Simulation summary

Formula & Space group & System & Theory & Remark & Result & measured \\
\hline
half-Heusler TiPtGe & F-43m & - & strained cells' stresses (r2SCAN) & - & longitudinal modulus C$_{L}$ as entered in AMSET 257 GPa & - \\
Ti$_{3}$Nb$_{2}$Mo(010) & C2/m, #12 & - & r2SCAN & - & γ$_{surf}$ 2.1 J m-2 & - \\
Ca$_{2}$CdSb$_{2}$(013) & Pnma, #62 & - & r2SCAN+rVV10 & - & γ$_{surf}$ 0.7 J m-2 & - \\
Na$_{3}$OI & Pm$\bar{3}$m, #221 & - & Boltzmann equation in r2SCAN & - & relative coherence contribution to the lattice thermal conductivity at 300 K (BTE, r2SCAN) 8.72 %; κ$_{L}$ anisotropy (max/min) at 300 K from the r²SCAN phonon BTE 1.00; minimum principal component of κ$_{ph}$(300 K) from the BTE at the r²SCAN level 2.33 W/mK; ⟨Γ/ω⟩ (phonon BTE, r2SCAN, 300 K) 3.70 %; average lattice thermal conductivity at 300 K (r2SCAN) 2.33 W/mK & - \\
ThRhC2 & Amm2 & - & r2SCAN & - & modulus of rigidity (G) 78 GPa; elastic modulus (E) 205 GPa & - \\
HfVO$_{4}$ & C2/m, #12 & temperature: 300 & HSE06 & - & four-phonon scattering fraction for heat-carrying phonons at 300 K (BTE, HSE06) 7.9 %; Λ$_{50}$ at 300 K (phonon BTE, HSE06) 53.7 nm & - \\
Gd$_{6}$IrO$_{12}$ & R$\bar{3}$, #148 & - & r2SCAN & - & cell volume per atom 14 Å³/atom & - \\
geikielite (MgTiO3) & R-3 & - & r2SCAN & - & theoretical density 3.90 g/cm^3; energy relative to competing phases -20 meV per atom; atomisation energy per atom 6.22 eV atom⁻¹ & density 3.895 g/cm³ (geikielite, 299 K, X-ray cell volume) \\
BaSm$_{2}$O$_{4}$(100) & Pnma, #62 & - & r2SCAN & - & γ$_{surf}$ 0.9 J m-2 & - \\
delta-MoN & P6$_{3}$mc, #186 & - & r2SCAN & - & theoretical density 9.09 g/cm^3; atomisation energy per atom 5.72 eV atom⁻¹; DOS at the Fermi level 0.34 per eV per atom & MoN (hexagonal): density 9.18 g/cm³ (theoretical (full) density) \\
NbGeAs & P4/nmm, #129 & - & r2SCAN & - & theoretical density 7.81 g/cm^3; energy relative to competing phases 21 meV per atom; atomisation energy per atom 4.89 eV atom⁻¹; DOS at the Fermi level 0.31 per eV per atom & - \\
orthorhombic GdInO$_{3}$(001) & - & - & r2SCAN & - & γ$_{surf}$ 1.4 J m-2 & - \\
alpha-PbO2-type SnO$_{2}$ & Pbcn, #60 & - & r2SCAN+rVV10 & - & modulus of rigidity (G) 91 GPa; elastic modulus (E) 239 GPa & SnO2 (P42/mnm): shear modulus 101.8 GPa (single crystal, average of measured elastic constants), Young's modulus 233 GPa \\
Na$_{5}$Nd$_{4}$Si$_{4}$O$_{16}$F & I$\bar{4}$, #82 & - & at 0 K, r2SCAN+rVV10 & - & max. clamped EO coefficient r$_{ij}$ 0.30 pm/V; maximum clamped electro-optic figure of merit n³r 1.54 pm/V; constant-strain n³r normalised by the permittivity along the field for the most favourable direction 0.12 pm/V & - \\
Ba3MnSb2O9 & C2/c & - & r2SCAN+U with the gap of HSE06, with independent particles & - & film extinction coefficient at 193 nm 0.34; thin-film refractive index (n) at λ = 193 nm 2.30 & - \\
NiAs-type TiSb(10$\bar{1}$2) & - & - & r2SCAN+rVV10 & - & γ$_{surf}$ 1.4 J m-2 & - \\
TiW2Re & Immm & (112) surface & r2SCAN & - & γ$_{surf}$ 3.2 J m-2 & - \\
Sc$_{3}$AlO$_{6}$ & R$\bar{3}$, #148 & - & r2SCAN & - & cell volume per atom 11 Å³/atom & - \\
In$_{2}$TiO$_{5}$ & Pnma, #62 & - & G₀W₀@r2SCAN (with r2SCAN's spin-orbit coupling added) & - & calculated smallest direct gap from G0W0 with spin-orbit coupling 3.83 eV; calculated G₀W₀+SOC gap difference E$_{g}$(direct) − E$_{g}$(fundamental) 0.02 eV & - \\
YSb3Se6 & P21/m & - & HSE06 & - & calculated direct band gap 1.22 eV & - \\
Ba$_{2}$SeO$_{5}$ & I4mm, #107 & - & HSE06+D3 & - & calculated direct band gap 4.03 eV; calculated band-gap energy (incl. SOC) 4.03 eV; theoretical density 5.46 g/cm^3; energy relative to competing phases 47 meV per atom & - \\
NaTa$_{3}$O$_{8}$ & P2$_{1}$/c, #14 & - & HSE06 & - & enthalpy of formation -2.9 eV atom⁻¹ & - \\
aragonite CaCO$_{3}$(210) & Pnma, #62 & - & r2SCAN & - & γ$_{surf}$ 0.6 J m-2 & CaCO3 (R-3c): surface energy 0.23 J/m² (experimental) \\
C15 HfW2 & Fd-3m & - & r2SCAN, from the optical spectrum & - & free-carrier plasma frequency ω$_{p}$ 4.62 eV & - \\
Au$_{4}$Mo$_{5}$O$_{17}$ & P$\bar{1}$, #2 & - & HSE06 & - & magnetic moment per atom 0.0 μB/atom & - \\
ZnInAsTe(01$\bar{1}$2) & R3m, #160 & - & r2SCAN & may be polar & γ$_{surf}$ 0.6 J m-2 & - \\
CsCl-type RuSi & Pm-3m & - & phonons alone in r2SCAN, at 300 K & - & conduction-electron mean free path at 300 K calculated with r2SCAN plus any correction for spin-orbit interaction 44.1 nm; intrinsic (phonon-limited) resistivity ρ$_{e}$-ph at T = 300 K (r²SCAN plus SOC correction, if any) 4.55 uOhm cm & - \\
Ti$_{4}$NbC$_{4}$ & I4/m, #87 & - & r2SCAN & - & modulus of rigidity (G) 159 GPa; elastic modulus (E) 384 GPa & - \\
PtS & P42/mmc & - & r2SCAN & - & bulk modulus B$_{0}$ 144 GPa & - \\
Ta$_{8}$Ir & I4/mmm, #139 & - & r2SCAN+rVV10 & - & intermediate principal plasma energy normalized to the largest 0.67; fraction of incident solar radiation absorbed by a flat surface 35 %; light transmittance τ$_{v}$ of a layer of thickness 10 nm under daylight illumination 20 %; −Re(ε)/Im(ε) at a wavelength of 633 nm 0.24; power reflection coefficient at 633 nm 62 %; reflectance difference between polarizations at 633 nm 2 points & - \\
laihunite (Fe$_{3}$Si$_{2}$O$_{8}$) & - & - & HSE06 & - & calculated band gap E$_{g}$ 1.4 eV & - \\
Sc$_{3}$MgAu$_{4}$ & Im$\bar{3}$m, #229 & spin-orbit: if heavy & Ziman's formula (on r2SCAN's electron-phonon coupling, with PBEsol's spin-orbit correction) & - & phonon-limited TCR at 300 K (r2SCAN, including any SOC correction) 0.338 % per K & - \\